Simulation summary

β-cristobalite silicon(IV) oxide in Fd-3m, No. 227, uniaxial [111] strain of +2.4% by GGA-PBE -> calculated minimum vertical band gap 5.207 eV [expt.: unstrained SiO2 (P42/mnm): optical gap 8.75 eV (single crystal, 290 K, optical absorption threshold)]
Zn2PCl in P3m1, No. 156, +1.5% (0001) biaxial strain by HSE -> calculated minimum vertical band gap 0.482 eV
PbFI in P4/nmm by GGA-PBEsol (remark: doubtful) -> hole effective mass (harmonic mean over directions) 0.850 m₀
Ti5C2N3 in I4/mmm, -0.5% biaxial strain in the (110) plane by GGA-PBEsol -> relative change in the (110) interplanar spacing 0.208 %
TaInS2 in P63/mmc, No. 194 by GGA-PBE -> crystallographic density D_x 6.929 g/cc, nearest-neighbor distance averaged over all atoms 2.588 Å, length of lattice vector a 3.334 Å, unit-cell edge length c 17.92 Å, mean distance between the indium site and the 2 closest atoms 2.921 Å
SrCaTiO4 in I4mm, No. 107, -3% (001) biaxial strain by GGA-PBE (remark: doubtful) -> electron effective mass 0.57 m₀
BaSrHf2O6 in P4/mmm, No. 123, ordered, space group P4/mmm, 67% unlike pairs by GLLB-SC -> calculated band gap 6.72 eV
MnFePtNi in Pmmm, No. 47, +3% (010) biaxial strain by GGA-PBEsol (remark: not the ground state) -> length of lattice vector a 3.729 Å, b lattice parameter 3.501 Å, unit-cell edge length c 3.786 Å, crystallographic density D_x 12.25 g/cc, nearest-neighbor distance averaged over all atoms 2.557 Å, shortest Pt–X distance (X in the first shell) 2.557 Å
Cd3ZnS4 in Pm, No. 6, +0.5% (001) biaxial strain by GGA-PBEsol -> hole effective mass (harmonic mean over directions) 0.319 m₀, ΔE vs. the undeformed cell 0.279 meV atom⁻¹, average in-plane normal stress (+ tensile, − compressive) 0.543 GPa
trigonal lithium metaniobate, +2.4% [11-20] uniaxial strain, lateral dimensions fixed by DFT-LDA -> calculated minimum vertical band gap 3.356 eV [expt.: unstrained LiNbO3 (R3c): smallest direct gap 4.3 eV (single crystal, 298 K, direct transition)]
titanium(IV) oxide in P3121, No. 152 by HSE -> calculated band gap 5.05 eV [expt.: TiO2 (TiO2(B)): band gap 3.0 eV (n-type)]
Ti4Co5Ni in P4/mmm, +2.4% uniaxial strain along [100] by EAM (force field) -> mean atomic volume 13.5 Å³/atom
K4GaTaCl12 in R-3m, No. 166, in the K4InTaCl12 lattice by HSE -> calculated band gap 2.70 eV
Ga3B3N4As2 in P-6m2, No. 187, in the Ga3B3N4P2 lattice by rev-vdW-DF2 -> nearest-neighbor distance averaged over all atoms 1.860 Å, mean distance between the arsenic site and the 3 closest atoms 1.860 Å
LiInO2 in P63/mmc by r²SCAN -> electron effective mass 0.33 m₀
Ti3MoN4 in Cmmm by PET-OMat-S (machine-learned potential) -> polycrystalline shear modulus in the Voigt-Reuss-Hill approximation 128.4 GPa, Hill Young's modulus E_H 335.2 GPa, isotropic Poisson ratio (VRH) 0.305, longitudinal sound velocity v_l (polycrystalline) 8.526 km/s, v_t (polycrystal) 4.513 km/s, Debye temperature from elastic constants 703.4 K